rev-vdW-DF2 run on 4Hc-TaSe₂ (P6₃mc, No. 186) finished: volume per atom = 21.9 Å³ per atom; vs experimental value: volume = 21.75 Å³/atom (diffraction)
HSE06+D3 run on C4H12Br4CuN2 (C2/c), at 6 GPa finished: volume per atom = 9.8 Å³ per atom
r2SCAN run on Pt2PbGa2 (P63/mmc) finished: volume per atom = 19.4 Å³ per atom
EAM (force field) run on B19 TiAu martensite, at p = 5 GPa finished: volume per atom = 17.3 Å³ per atom; vs experimental value: TiAu (Pm-3m) at ambient pressure: volume = 17.23 Å³/atom (diffraction)
PET-MAD-S 1.6 (machine-learned potential) run on Cd3Zn3S2Se4 (Pm) finished: volume per atom = 24.5 Å³ per atom
PET-OMat-S (machine-learned potential) run on tetragonal Ir₃Pt intermetallic (I4/mmm, No. 139) finished: volume per atom = 14.8 Å³ per atom
PET-OMat-S (machine-learned potential) run on triclinic potassium calcium titanium selenide (K₂CaTiSe₄) (P1̄, No. 2), P2/m-type ordering finished: volume per atom = 27.4 Å³ per atom
PET-MAD-S 1.6 (machine-learned potential) run on rhombohedral ordered Hg₀.₄Cd₀.₆O (R3m, No. 160) finished: volume per atom = 16.8 Å³ per atom
PBEsol run on orthorhombic Hg1 Mg2 Se2 Te1 (Cmc2₁, No. 36) finished: volume per atom = 29.0 Å³ per atom
PBEsol run on cubic copper germanide (CuGe) (P2₁3, No. 198) finished: volume per atom = 14.5 Å³ per atom
HSE06 run on trigonal lead tin selenide (Pb₅SnSe₆) (P3̄m1, No. 164), [0001] axis strained uniaxially by +1% finished: volume per atom = 29.1 Å³ per atom
MACE-MPA-0 (machine-learned potential) run on cubic iron cobalt germanide (Fe₂CoGe) (F4̄3m, No. 216), (110) biaxial strain, ε = -1% finished: volume per atom = 11.7 Å³ per atom
r2SCAN run on monoclinic barium strontium tin sulfide (BaSrSnS₄) (P2₁/m, No. 11) finished: volume per atom = 28.8 Å³ per atom
PBEsol run on orthorhombic Cu₅Hg intermetallic (Cmmm, No. 65) finished: volume per atom = 12.8 Å³ per atom
PET-OMat-S (machine-learned potential) run on Au5Al (P4/mmm) finished: volume per atom = 17.6 Å³ per atom
r2SCAN run on Ag2CdZn3Ga2S8 (P1), at 4 GPa finished: volume per atom = 20.2 Å³ per atom
LDA run on Mo4S2Te3Se3 (Pm) finished: volume per atom = 20.7 Å³ per atom
PET-OMAD-S (machine-learned potential) run on rhombohedral Mn₅CoNi intermetallic (R3m, No. 160), (0001) biaxial strain, ε = -1% finished: volume per atom = 10.1 Å³ per atom
r2SCAN run on tetragonal Pt₅Ag₄ intermetallic (I4/m, No. 87) finished: volume per atom = 16.1 Å³ per atom
rev-vdW-DF2 run on rhombohedral Ge3 S5 Se1 (R3, No. 146) finished: volume per atom = 20.3 Å³ per atom
EAM (force field) run on trigonal Au₇Ni₂ intermetallic (P3̄1m, No. 162) finished: volume per atom = 15.8 Å³ per atom
Stillinger-Weber (force field) run on monoclinic Cd2 S2 Se3 Te1 Zn4 (Cm, No. 8), [001] axis strained uniaxially by -2% finished: volume per atom = 24.2 Å³ per atom
PBEsol run on orthorhombic ordered InP₀.₂₅As₀.₇₅ (Amm2, No. 38) finished: volume per atom = 27.5 Å³ per atom
PET-OMat-S (machine-learned potential) run on hexagonal Hf₄Al₃ intermetallic (P6/mmm, No. 191) finished: volume per atom = 19.2 Å³ per atom
r2SCAN run on Zr2PtNi (Amm2) finished: volume per atom = 18.0 Å³ per atom
r2SCAN run on Sc2In3YN6 (P3m1) finished: volume per atom = 12.6 Å³ per atom
r2SCAN run on In2B3N5 (I-4m2), at 4 GPa finished: volume per atom = 9.0 Å³ per atom
HSE06 run on trigonal Ge1 Si2 (P3̄m1, No. 164), (0001) biaxial strain, ε = +2.4% finished: volume per atom = 21.8 Å³ per atom
PBEsol run on rhombohedral Al7 As6 P1 (R3m, No. 160), (0001) biaxial strain, ε = +1% finished: volume per atom = 22.9 Å³ per atom
PBEsol run on orthorhombic mercury zinc oxide (Hg₂ZnO₃) (Cmc2₁, No. 36) finished: volume per atom = 15.4 Å³ per atom
PET-OMat-S (machine-learned potential) run on trigonal Cd6 S1 Se4 Te1 (P3m1, No. 156) finished: volume per atom = 24.0 Å³ per atom
PBEsol run on Al2Ga2Sb3As (P3m1) finished: volume per atom = 27.3 Å³ per atom